Compound & Symmetry & Case & lab value & Method & Remark & Result \\
\hline
cubic perovskite barium stannate & - & - & smallest direct gap = 3.57 eV (cubic perovskite, single crystal, 300 K, STEM-EELS) & GW (G0W0 from PBE) & - & calculated smallest direct gap 1.860 eV \\
Co2NiAg & I4/mmm & - & - & AM05 & - & mean density of states in a window of roughly ±0.2 eV centred on EF 1.331 states/eV per atom; average Fermi velocity 2.521 10⁵ m/s; degree of spin polarisation around EF -76.96 %; maximum site-projected spin moment 1.664 Bohr magnetons \\
Cs2HgInBr6 & P4/mmm & - & - & optB88-vdW & doubtful & mean density of states in a window of roughly ±0.2 eV centred on EF 0.102 states/eV per atom \\
Hf3NbO8 & P-4m2 & ε_biax = +0.8% in the (110) plane & - & r2SCAN meta-GGA & - & mean atomic volume 11.0 Å^3/atom \\
InGaP2 & P3m1 & - & - & WC & - & mean atomic volume 22.7 Å^3/atom \\
Mg2HgZnO4 & P4mm & - & - & r2SCAN meta-GGA & - & mean atomic volume 11.2 Å^3/atom \\
Fe3Co2Ni7 & Amm2 & uniaxial strain ε = +2% along [001] & - & DFT-LDA & - & total magnetic moment per atom 1.28 μB/atom \\
Ir2Cu & I4/mcm & - & - & DFT (PBEsol) & - & mean density of states in a window of roughly ±0.2 eV centred on EF 1.417 states/eV per atom \\